First-principles data

Calculations on orthorhombic Ba₄In₆O₁₃ (space group No. 45) with hybrid DFT (HSE06) yield a formation energy of -2.0 eV per atom.
Calculations on monoclinic As₈HgMg₁₁ (space group No. 5) (temperature: 300) with Boltzmann equation in PET-MAD, on a structure that the potential relaxed and DFT didn't yield a mean lattice thermal conductivity at 300 K by the Boltzmann equation in a learned potential of 0.97 W/(m K), a lattice thermal conductivity in its best direction at 300 K by the Boltzmann equation in a learned potential of 1.03 W/(m K), a lattice thermal conductivity in its worst direction at 300 K by the Boltzmann equation in a learned potential of 0.93 W/(m K), a ratio of the best direction's lattice thermal conductivity to the worst's at 300 K by the Boltzmann equation in a learned potential of 1.11, a mean lattice thermal conductivity with one isotope of each element at 300 K by the Boltzmann equation in a learned potential of 0.97 W/(m K) and a mean width of the phonons, as a share of their frequency, at 300 K by the Boltzmann equation in a learned potential of 2.32 %.
Calculations on rhombohedral Pt₁₆S₁₅Sn₁₆ (space group No. 146) (temperature: 300) with DFT (r2SCAN) yield a lattice thermal conductivity along c at 300 K by the Boltzmann equation in r2SCAN of 6.13 W/(m K).
With hybrid DFT (HSE06), we obtain for trigonal Ga₃Mo₄Se₁₁ (space group No. 150) a volume of 25 Å³ per atom.
With hybrid DFT (HSE06), we obtain for rhombohedral CuIrLiRhSn₂Zr₂ (space group No. 160) a calculated least direct gap of 0.83 eV.
Calculations on orthorhombic CGeRu₂Y (space group No. 63) with DFT (PBEsol) yield a formation energy of -0.5 eV per atom.
With r²SCAN+rVV10, we obtain for NiAs-type MgPo (space group No. 194) a calculated least direct gap of 0.99 eV.
Calculations on cubic FPoTb (110) (space group No. 198) with DFT (r2SCAN) yield a surface energy of 0.4 J/m².
Calculations on orthorhombic AlGaNiO₄ (space group No. 74) with r²SCAN+U+rVV10 yield a share of the heat-carrying phonons' scattering that is by four-phonon collisions at 300 K by the Boltzmann equation in r2SCAN+U of 2.4 % and a free path beyond which half of the heat is carried at 300 K by the Boltzmann equation in r2SCAN+U of 177.8 nm.
With DFT (r2SCAN), we obtain for hexagonal PbTe (space group No. 194) a net magnetic moment of 0.0 μB per atom.
With DFT (r2SCAN), we obtain for Hf(SeO3)2 (space group P-3) an electronic permittivity by r2SCAN of 3.58.
With hybrid DFT (HSE06), we obtain for rhombohedral BaInO₆SbSr (space group No. 146) a volume of 14 Å³ per atom.
When Cu2La2O5 (Pbam) is measured, the volume is 12.53 Å³/atom (diffraction). Calculations on orthorhombic Cu₂La₂O₅ (space group No. 62) with r²SCAN+U yield a volume of 16 Å³ per atom.
Measurements on WO3 (P21/c) find a formation enthalpy of -842.9 kJ/mol, or -2.184 eV/atom. With DFT (r2SCAN), we obtain for WO3 (space group P2) a formation energy of -2.3 eV per atom.
With DFT (r2SCAN), we obtain for orthorhombic CLa₂O₅ (110) (space group No. 63) an ionization potential of 6.0 eV.
Calculations on trigonal BiCaO₆Sb (space group No. 149) with DFT (r2SCAN) yield a volume of 14 Å³ per atom.
Calculations on hexagonal Hf₂O₃Zr (space group No. 189) with DFT (r2SCAN) yield a formation energy of -2.8 eV per atom.
As measured, KV4O8 (I4/m) has a volume of 11.13 Å³/atom (diffraction). Calculations on KV4O8 (space group I4/m) with hybrid DFT (HSE06) yield a volume of 11 Å³ per atom.
Calculations on tetragonal Co₂FeSi₆ (space group No. 139) with DFT (r2SCAN) yield a share of sunlight that a flat surface absorbs of 40 %, a transmittance of daylight through a film 10 nm thick of 56 %, a plasmonic quality −ε1/ε2 at 555 nm of 0.00 and a reflectance at 555 nm of 31 %.
Calculations on HfSnO4 (space group P2/c) with DFT (r2SCAN) yield a density of 8.27 g/cm³, an energy above competing phases of 29 meV/atom and a cohesive energy of 6.30 eV/atom.
Calculations on orthorhombic GeNTi₃ (space group No. 63) with DFT (r2SCAN) yield a formation energy of -1.3 eV per atom.
Calculations on monoclinic Ca₃HfLaO₉Ta (space group No. 14) with DFT (r2SCAN) yield a bulk modulus of 145 GPa.
Calculations on rhombohedral Mg₃O₆Te (space group No. 148) (temperature: 300, mass of: Mg, mass: 157.2) with Boltzmann equation in r²SCAN, with Mg's mass set to 157.2 yield a mean lattice thermal conductivity at 300 K by the Boltzmann equation in r2SCAN, with one element's mass changed of 6.50 W/(m K), a lattice thermal conductivity in its best direction at 300 K by the Boltzmann equation in r2SCAN, with one element's mass changed of 6.73 W/(m K), a lattice thermal conductivity in its worst direction at 300 K by the Boltzmann equation in r2SCAN, with one element's mass changed of 6.04 W/(m K), a ratio of the best direction's lattice thermal conductivity to the worst's at 300 K by the Boltzmann equation in r2SCAN, with one element's mass changed of 1.11, a mean lattice thermal conductivity with one isotope of each element at 300 K by the Boltzmann equation in r2SCAN, with one element's mass changed of 6.62 W/(m K) and a mean width of the phonons, as a share of their frequency, at 300 K by the Boltzmann equation in r2SCAN, with one element's mass changed of 2.26 %.
With r²SCAN+rVV10, we obtain for orthorhombic CuNbRb₂Te₄ (space group No. 70) a density of 4.84 g/cm³, an energy above competing phases of 4 meV/atom and a cohesive energy of 3.59 eV/atom.
Calculations on AgCuIn2S4 (space group I-4) with r²SCANh yield a calculated least direct gap of 1.15 eV, a density of 4.82 g/cm³ and an energy above competing phases of 7 meV/atom.
With DFT (r2SCAN), we obtain for Ba3Ir2O9 (space group R3m) a formation energy of -1.9 eV per atom.
Calculations on orthorhombic F₂GeO (space group No. 33) with hybrid DFT (HSE06) yield a formation energy of -2.2 eV per atom.
With r²SCAN with the coupling to phonons, we obtain for tetragonal Be₆Cu₇ (space group No. 139) a Sommerfeld coefficient γ in r2SCAN, with any correction for spin-orbit coupling of 9.70 mJ/(mol K²).
With r²SCAN+D4, we obtain for hexagonal Ge₂Sb₂Te₅ (space group No. 164) a mean ε2 of the transitions between bands from 800 to 2500 nm of 32.6.
Calculations on orthorhombic Pt₄TiV (space group No. 47) with DFT (r2SCAN) yield a resistivity at 300 K of a square wire 8 nm wide in r2SCAN of 15.0 μΩ cm.
Calculations on monoclinic CuGa₃P₂S₂ (space group No. 6) (temperature: 300, grain: 20) with Boltzmann equation in r²SCAN yield a mean lattice thermal conductivity at 300 K by the Boltzmann equation in r2SCAN of 12.66 W/(m K), a lattice thermal conductivity in its worst direction at 300 K by the Boltzmann equation in r2SCAN of 11.77 W/(m K), a ratio of the best direction's lattice thermal conductivity to the worst's at 300 K by the Boltzmann equation in r2SCAN of 1.18, a mean width of the phonons, as a share of their frequency, at 300 K by the Boltzmann equation in r2SCAN of 1.69 %, a share of the lattice thermal conductivity that is tunnelling between modes at 300 K by the Boltzmann equation in r2SCAN of 0.86 % and a mean lattice thermal conductivity in r2SCAN at 300 K in grains of 20 nm of 2.84 W/(m K).
Calculations on tetragonal H₄K₂Pt (space group No. 123) with PBE0 yield a volume of 18 Å³ per atom.